First-principles data

Calculations on TeSeO6 (space group R-3) (superlattice period 1 + 1) with TASK yield a hole mass (harmonic mean over directions) of 2.458 m_e. Calculations on Na3MnH6 (space group R-3) (-2.4% (11-20) biaxial strain) with PBEsol+DMFT yield a largest lasting moment of a d shell in the paramagnet of 2.228 μB and a largest instantaneous moment of a d shell of 2.507 μB. Calculations on ScYN2 (space group Cmmm) with PET-OMAD-S (machine-learned potential) yield a shear modulus (Hill average) of 131.6 GPa, a Young's modulus (Hill average) of 314.7 GPa, a Poisson's ratio (Hill average) of 0.196, a longitudinal speed of sound in a polycrystal of 8.134 km/s, a transverse speed of sound in a polycrystal of 5.002 km/s and an elastic Debye temperature of 702.9 K. With HSE06+BSE, we obtain for ordered Mg0.75Zn0.25O (space group Pmmm) (-2% [010] uniaxial strain) a refractive index at 589 nm with excitons of 1.908. Calculations on Zn2Ni3In (space group R-3m) with PET-OMat-S (machine-learned potential) yield an elastic constant C44 of 32.01 GPa, a Poisson's ratio (Hill average) of 0.371, a longitudinal speed of sound in a polycrystal of 4.239 km/s, a transverse speed of sound in a polycrystal of 1.922 km/s and an elastic Debye temperature of 264.1 K. Calculations on In3AlPAs3 (space group R3m) (+1.5% [1-100] uniaxial strain) with MACE-MPA-0 (machine-learned potential) yield an energy relative to the unstrained cell of 1.274 meV/atom and a uniaxial stress, positive in tension of 1.010 GPa. Calculations on RbSr2TlI6 (space group R3) with PET-OMAD-S+D3(BJ) (machine-learned potential) yield a bulk modulus of 17 GPa. With rSCAN, we obtain for Zr3C (space group R-3c) a volume of 19.0 Å³/atom. Calculations on KScO2 (space group P63/mmc) with r2SCAN+D3(BJ)-ATM yield a formation energy of -3.09 eV/atom. Calculations on BaSrMgAs2 (space group Cmc21) with DFT (PBEsol) (remark: doubtful) yield a mean electronic relative permittivity of 9.299, a mean lattice thermal conductivity at 300 K of 2.298 W/(m K), a mean lattice thermal conductivity at 300 K with a single isotope of each element of 2.311 W/(m K) and a long-wavelength refractive index (mean over directions) of 3.049. Calculations on Ni2InSb (space group P-6m2) with r2SCAN meta-GGA yield a density of states within about 0.2 eV of the Fermi level of 0.521 states/eV per atom, a mean Fermi velocity of 6.541 10⁵ m/s, a Drude plasma energy (mean over directions) of 6.354 eV, a Drude plasma energy (in the basal plane) of 7.209 eV, a Drude plasma energy (along c) of 4.146 eV and a resistivity times mean free path, ρλ (mean over directions) of 9.347 10⁻¹⁶ Ω m². With DFT-LDA, we obtain for 3R-MoS2 (space group R3m) (+1% uniaxial strain along [1-100]) a volume of 16.9 Å³/atom. In the lab, unstrained MoS2 (R3m) shows a volume of 17.68 Å³/atom (diffraction). With r2SCAN meta-GGA, we obtain for SrGaPO (space group P3m1) (lattice fixed to that of BaGaPO) a mean distance to the nearest neighbour of 2.192 Å and a mean distance from the Sr site to its 3 nearest neighbours of 2.495 Å. With DFT (PBEsol), we obtain for LaRuSi (space group P4/nmm) a calculated band gap of 0.00 eV. Calculations on Rb4SSe (space group P4/mmm) (+1% biaxial strain in the (001) plane) with HSE06 hybrid DFT yield a volume of 42.0 Å³/atom. With r2SCAN meta-GGA, we obtain for MnIrCoPb (space group F-43m) (P = 12 GPa) a volume of 14.5 Å³/atom. With PBEsol+DMFT, we obtain for Li2NaNbSe4 (space group I-42m) (remark: doubtful: the cells may differ in a second way, such as a distortion that only some of them made, so their differences needn't come from the stated change) a calculated band gap of 1.36 eV. Calculations on Be2Cd2ZnHgS6 (space group Cm) with PET-OMAD-S (machine-learned potential) yield a formation energy of -0.64 eV/atom. Calculations on Al2GaAs3 (space group R3) with PET-OMAD-S (machine-learned potential) yield a lowest optical phonon at the zone centre (negative if imaginary) of 57.59 cm⁻¹. Calculations on KNa2Cu3P2 (space group R-3m) with r2SCAN+rVV10 yield a hole mass (harmonic mean over directions) of 0.293 m_e. With DFT (PBEsol), we obtain for PdSnSb (space group F-43m) (on the lattice of NiSnSb) a density of states within about 0.2 eV of the Fermi level of 0.556 states/eV per atom and a mean Fermi velocity of 7.379 10⁵ m/s. With optB86b-vdW, we obtain for Ag (space group Fm-3m) (+3% biaxial strain in the (111) plane, other dimensions held) a calculated band gap of 0.00 eV. Experimentally, unstrained Ag (Fm-3m) has a band gap of 0 eV (a metal, no gap). With DSH, we obtain for Ca2HgO3 (space group R-3m) a calculated band gap of 4.66 eV. With MS1, we obtain for TiCoAl (space group I4mm) a density of states within about 0.2 eV of the Fermi level of 0.963 states/eV per atom and a mean Fermi velocity of 2.120 10⁵ m/s. Calculations on cubic boron arsenide (space group F-43m) with PET-OMAD-S+D3(BJ) (machine-learned potential) yield a volume of 13.3 Å³/atom. As measured, it has a volume of 13.63 Å³/atom (diffraction). With DFT (PBEsol), we obtain for Cs2LiAlCl6 (space group Fm-3m) (+2.25% biaxial strain in the (111) plane, other dimensions held) an energy relative to the unstrained cell of 4.487 meV/atom and a mean in-plane stress, positive in tension of 1.204 GPa. With r2SCAN meta-GGA, we obtain for Mg2OS (space group Pmmn) a volume of 13.9 Å³/atom. Calculations on Hf3InN (space group Cmcm) with HSE06 hybrid DFT yield a volume of 17.8 Å³/atom. With PET-OMat-S (machine-learned potential), we obtain for TiAuZnGa (space group Pmmm) a volume of 16.1 Å³/atom. Calculations on Pt (space group Im-3m) with N12 yield a calculated band gap of 0.00 eV. Experiment gives Pt (phase not stated) a band gap of 0 eV (a metal, no gap). With r2SCAN+D3(BJ), we obtain for RbKAuP (space group Ama2) (remark: doubtful: it includes the strain energy of another functional's geometry) a formation energy of -0.58 eV/atom. With HSE06 hybrid DFT, we obtain for ordered Ge0.25Si0.75 (space group R3m) (-0.8% (0001) biaxial strain) a calculated smallest direct gap of 1.984 eV.